crystal, symmetry, method, remark, result, measured
nickel gallate, Imma, r²SCAN+U, -, largest atomic magnetic moment 1.68 Bohr magnetons; saturation magnetic polarisation Js 0.00 T, -
Fe2Zn, I4/mmm, r2SCAN meta-GGA, -, largest atomic magnetic moment 2.74 Bohr magnetons; saturation magnetic polarisation Js 1.62 T; spin polarization ratio at the Fermi energy (absolute value) 48 %; magnetic energy difference ΔE = E_other − EFM (lowest-energy other order) 61.2 meV per magnetic atom, -
Ni10Si2AsO16, R-3m, r2SCAN meta-GGA, the magnetic order is undecided, largest atomic magnetic moment 1.57 Bohr magnetons; saturation magnetic polarisation Js 0.32 T; spin polarization ratio at the Fermi energy (absolute value) 37 %; magnetic energy difference ΔE = E_other − EFM (lowest-energy other order) -46.7 meV per magnetic atom, -
KMn2FeO6, C2/m, r²SCAN+U, the magnetic order is undecided, largest atomic magnetic moment 3.96 Bohr magnetons; saturation magnetic polarisation Js 0.08 T; magnetic energy difference ΔE = E_other − EFM (lowest-energy other order) -40 meV per magnetic atom, -
AlNb2O6, P4_2/mnm, r2SCAN meta-GGA, -, largest atomic magnetic moment 0.22 Bohr magnetons; saturation magnetic polarisation Js 0.00 T; magnetic energy difference ΔE = E_other − EFM (lowest-energy other order) -5 meV per magnetic atom, -
MgNi, Fd-3m, r2SCAN meta-GGA, the magnetic order is undecided, largest atomic magnetic moment 0.23 Bohr magnetons; saturation magnetic polarisation Js 0.00 T; spin polarization ratio at the Fermi energy (absolute value) 0.00 %; magnetic energy difference ΔE = E_other − EFM (lowest-energy other order) 0.0 meV per magnetic atom, -
CoNi2, Cmcm, r2SCAN meta-GGA, -, largest atomic magnetic moment 2.03 Bohr magnetons; saturation magnetic polarisation Js 1.21 T; spin polarization ratio at the Fermi energy (absolute value) 68 %; magnetic energy difference ΔE = E_other − EFM (lowest-energy other order) 38 meV per magnetic atom, -
VO2, P4/nmm, r²SCAN+D4, -, largest atomic magnetic moment 0.65 Bohr magnetons; saturation magnetic polarisation Js 0.00 T; magnetic energy difference ΔE = E_other − EFM (lowest-energy other order) -50 meV per magnetic atom, -
Li2CrO3, Cmc2_1, r²SCAN+U, -, largest atomic magnetic moment 1.53 Bohr magnetons; saturation magnetic polarisation Js 0.37 T; magnetic energy difference ΔE = E_other − EFM (lowest-energy other order) 1 meV per magnetic atom, -
FeCo3Ni4, I4/mmm, r2SCAN meta-GGA, -, largest atomic magnetic moment 3.06 Bohr magnetons; saturation magnetic polarisation Js 1.53 T; spin polarization ratio at the Fermi energy (absolute value) 43 %; magnetic energy difference ΔE = E_other − EFM (lowest-energy other order) 125 meV per magnetic atom, -
Ni3Cu5Zn5Ga2, P4mm, r2SCAN meta-GGA, the magnetic order is undecided, largest atomic magnetic moment 0.06 Bohr magnetons; saturation magnetic polarisation Js 0.01 T; spin polarization ratio at the Fermi energy (absolute value) 1 %; magnetic energy difference ΔE = E_other − EFM (lowest-energy other order) 0.2 meV per magnetic atom, -
Sr2Fe2O5, Pbam, r2SCAN meta-GGA, -, largest atomic magnetic moment 3.55 Bohr magnetons; saturation magnetic polarisation Js 0.00 T; magnetic energy difference ΔE = E_other − EFM (lowest-energy other order) -400 meV per magnetic atom, "Sr2Fe2O5 (Pnma): ordered moment = 4.5 μB (for Fe, 77 K)"
MgTi5O8, F-43m, r2SCAN meta-GGA, -, largest atomic magnetic moment 0.80 Bohr magnetons; saturation magnetic polarisation Js 0.00 T; magnetic energy difference ΔE = E_other − EFM (lowest-energy other order) -197 meV per magnetic atom, -
TaV2Te6, C2/m, r²SCAN+rVV10, -, largest atomic magnetic moment 1.86 Bohr magnetons; saturation magnetic polarisation Js 0.17 T; spin polarization ratio at the Fermi energy (absolute value) 50 %, -
Fe3Pd2, P4/mmm, r2SCAN meta-GGA, -, largest atomic magnetic moment 3.30 Bohr magnetons; saturation magnetic polarisation Js 1.71 T; spin polarization ratio at the Fermi energy (absolute value) 63 %; magnetic energy difference ΔE = E_other − EFM (lowest-energy other order) 25 meV per magnetic atom, -
K2MgSb, P4/nmm, r2SCAN meta-GGA, the magnetic order is undecided, largest atomic magnetic moment 0.03 Bohr magnetons; saturation magnetic polarisation Js 0.02 T; spin polarization ratio at the Fermi energy (absolute value) 39 %, -
SrNiH3, Cmcm, r2SCAN meta-GGA, -, largest atomic magnetic moment 0.37 Bohr magnetons; saturation magnetic polarisation Js 0.00 T; magnetic energy difference ΔE = E_other − EFM (lowest-energy other order) -21 meV per magnetic atom, -
BaCr2Si2O7, Pnma, r²SCAN+U, -, largest atomic magnetic moment 2.99 Bohr magnetons; saturation magnetic polarisation Js 0.00 T; magnetic energy difference ΔE = E_other − EFM (lowest-energy other order) -48 meV per magnetic atom, -
Zn3CoS4, I-42m, r2SCAN meta-GGA, -, largest atomic magnetic moment 2.36 Bohr magnetons; saturation magnetic polarisation Js 0.00 T; magnetic energy difference ΔE = E_other − EFM (lowest-energy other order) -11 meV per magnetic atom, -
SmMnB4, Cmmm, r2SCAN meta-GGA, 4f moments left out, largest atomic magnetic moment 2.47 Bohr magnetons; saturation magnetic polarisation Js 0.00 T; spin polarization ratio at the Fermi energy (absolute value) 0.00 %; magnetic energy difference ΔE = E_other − EFM (lowest-energy other order) -38.6 meV per magnetic atom, -
MoBO3, R-3c, HSE06 hybrid DFT, -, largest atomic magnetic moment 1.77 Bohr magnetons; saturation magnetic polarisation Js 0.00 T; magnetic energy difference ΔE = E_other − EFM (lowest-energy other order) -27 meV per magnetic atom, -
RbCrVO3F3, Pnma, r²SCAN+U, the magnetic order is undecided, largest atomic magnetic moment 2.36 Bohr magnetons; saturation magnetic polarisation Js 0.28 T; magnetic energy difference ΔE = E_other − EFM (lowest-energy other order) 0.0 meV per magnetic atom, -
monoclinic CuO, C2/c, r²SCAN+U, -, largest atomic magnetic moment 0.64 Bohr magnetons; saturation magnetic polarisation Js 0.00 T, "ordered moment = 0.6 μB (monoclinic, for Cu)"
ordered Mn2Ga0.5Al2.5, C2/m, r2SCAN meta-GGA, -, largest atomic magnetic moment 3.04 Bohr magnetons; saturation magnetic polarisation Js 0.89 T; spin polarization ratio at the Fermi energy (absolute value) 18 %; magnetic energy difference ΔE = E_other − EFM (lowest-energy other order) 24 meV per magnetic atom, -
Ca2Y, P-3m1, r2SCAN meta-GGA, the magnetic order is undecided, largest atomic magnetic moment 0.51 Bohr magnetons; saturation magnetic polarisation Js 0.00 T; spin polarization ratio at the Fermi energy (absolute value) 0.00 %; magnetic energy difference ΔE = E_other − EFM (lowest-energy other order) -4 meV per magnetic atom, -
Ni2SiO4, Fd-3m, r²SCAN+U+rVV10, -, largest atomic magnetic moment 1.70 Bohr magnetons; saturation magnetic polarisation Js 0.00 T; magnetic energy difference ΔE = E_other − EFM (lowest-energy other order) -2 meV per magnetic atom, "Ni2SiO4 (Pnma): ordered moment = 2.08 μB (for Ni, the larger of two sites' moments, at 2 K, by neutron diffraction, on a powder)"
Na3MgFe2(PO4)3, C2/c, r²SCAN+U, -, largest atomic magnetic moment 3.43 Bohr magnetons; saturation magnetic polarisation Js 0.00 T; magnetic energy difference ΔE = E_other − EFM (lowest-energy other order) -3.5 meV per magnetic atom, -
LaSmGd2Cu2TiO10, P2_1, r²SCAN+U, 4f moments left out, largest atomic magnetic moment 6.84 Bohr magnetons; saturation magnetic polarisation Js 0.00 T; magnetic energy difference ΔE = E_other − EFM (lowest-energy other order) -75 meV per magnetic atom, -
Ce4PdGa12, Im-3m, r2SCAN meta-GGA, -, largest atomic magnetic moment 0.73 Bohr magnetons; saturation magnetic polarisation Js 0.00 T; spin polarization ratio at the Fermi energy (absolute value) 0.00 %; magnetic energy difference ΔE = E_other − EFM (lowest-energy other order) -18 meV per magnetic atom, -
NaCu2O4, I4_1/a, r²SCAN+U, -, largest atomic magnetic moment 0.22 Bohr magnetons; saturation magnetic polarisation Js 0.15 T; spin polarization ratio at the Fermi energy (absolute value) 100 %; magnetic energy difference ΔE = E_other − EFM (lowest-energy other order) 8.3 meV per magnetic atom, -
K2Cu2(SeO3)3, P2_1/c, r²SCAN+U, -, largest atomic magnetic moment 0.72 Bohr magnetons; saturation magnetic polarisation Js 0.00 T; magnetic energy difference ΔE = E_other − EFM (lowest-energy other order) -11 meV per magnetic atom, -
Os2GaGe2, P-4c2, r2SCAN meta-GGA, the magnetic order is undecided, largest atomic magnetic moment 0.20 Bohr magnetons; saturation magnetic polarisation Js 0.07 T; spin polarization ratio at the Fermi energy (absolute value) 13 %; magnetic energy difference ΔE = E_other − EFM (lowest-energy other order) 1 meV per magnetic atom, -